Simulation summary

Calculations on tetragonal Hg3WN4 in I-42m, #121 with EV93 (remark: doubtful: the gap is so narrow that the bands may be crossed or inverted) yield a computed smallest direct gap of 0.735 eV.
Calculations on cubic Sr3PBr3 in Pm-3m, #221 with DD-r²SCANH yield a computed smallest direct gap of 2.963 eV.
With HSE12s, we obtain for tetragonal ordered Mg0.2Zn0.8S in I-4, #82 a computed smallest direct gap of 3.750 eV.
Calculations on MgCd2HgS4 in Pm (+2.4% uniaxial strain along [001], other dimensions held) with HSE06 yield a computed smallest direct gap of 2.037 eV.
Calculations on tetragonal ScAgS2 in P-421m, #113 with DD-r²SCANH yield a computed smallest direct gap of 1.558 eV.
Calculations on monoclinic ordered AgScS1.5Se0.5 in C2, #5 with GW (G0W0@HSE06) yield a computed smallest direct gap of 3.584 eV.
Calculations on monoclinic Ca6S5Se in C2/m, #12 (-1% uniaxial strain along [100]) with HSE06 yield a computed smallest direct gap of 3.934 eV.
Calculations on orthorhombic Cs2PtCl2Br2 in Pmm2, #25 (-1% biaxial strain in the (001) plane) with vdW-DF3-opt2 yield a computed smallest direct gap of 1.654 eV.
When In0.5Al0.5N (alloy, wurtzite, P63mc) is measured, the optical gap is 2.56 eV (film, sputtered on sapphire, degenerate n-type 10^20-10^21 cm-3, Burstein-Moss shifted). Calculations on trigonal ordered In0.5Al0.5N in P3m1, #156 (at 4 GPa) with HSE06 yield a computed smallest direct gap of 2.174 eV.
Calculations on rhombohedral NaSr2O6I in R-3, #148 with MN15 yield a computed smallest direct gap of 6.801 eV.
Calculations on rhombohedral ordered Cd0.5Hg0.5S in R3m, #160 (at 1.5 GPa) with HSE06 yield a computed smallest direct gap of 1.055 eV.
With r²SCAN, we obtain for tetragonal lead(IV) oxide in I4/m, #87 a computed smallest direct gap of 0.871 eV.
Calculations on orthorhombic YLuO3 in Pnma, #62 with r²SCAN yield a computed smallest direct gap of 4.971 eV.
Calculations on rhombohedral magnesium cyanamide in R-3m, #166 (-1% uniaxial strain along [0001]) with GW (G0W0@r²SCAN) yield a computed smallest direct gap of 6.688 eV.
Calculations on antifluorite dipotassium sulfide (+3% uniaxial strain along [111], other dimensions held) with HSE06@PBE yield a computed smallest direct gap of 3.434 eV.
With PBEsol+D3(BJ), we obtain for rhombohedral K3AuSe2 in R-3c, #167 a computed smallest direct gap of 2.345 eV.
With GW (G0W0@HSE06), we obtain for trigonal Sr2CaO3 in P-3m1, #164 (-0.5% biaxial strain in the (0001) plane) a computed smallest direct gap of 5.951 eV.
In experiments on unstrained Al2O3 (α, R-3c), the band gap is 8.7 eV (single crystal). With HSE06, we obtain for Al2O3 in Cmc21 (+1% biaxial strain in the (001) plane) a computed smallest direct gap of 5.917 eV.
With B1WC, we obtain for AgAlSnS4 in I-4 (+0.8% biaxial strain in the (001) plane) a computed smallest direct gap of 2.805 eV.
Calculations on orthorhombic lead tetroxide in Pbam, #55 (+4.5% uniaxial strain along [010]) with LDA yield a computed smallest direct gap of 1.463 eV.
With SCAN, we obtain for orthorhombic HfSi2GeO8 in Cmm2, #35 a computed smallest direct gap of 3.328 eV.
With HSE06, we obtain for monoclinic Na3Ag2AuF6 in C2/m, #12 a computed smallest direct gap of 3.453 eV.
Calculations on rhombohedral In3Al4P7 in R3m, #160 (+1.2% uniaxial strain along [1-100]) with r²SCAN yield a computed smallest direct gap of 2.137 eV.
When SnI2 (layered 2H-PbI2 type (1T) monolayer, P-3m1) is measured, the band gap is 2.9 eV (monolayer, film, scanning tunnelling spectroscopy). Calculations on SnI2 in R-3m (on the lattice of PbI2) with DSH yield a computed smallest direct gap of 2.797 eV.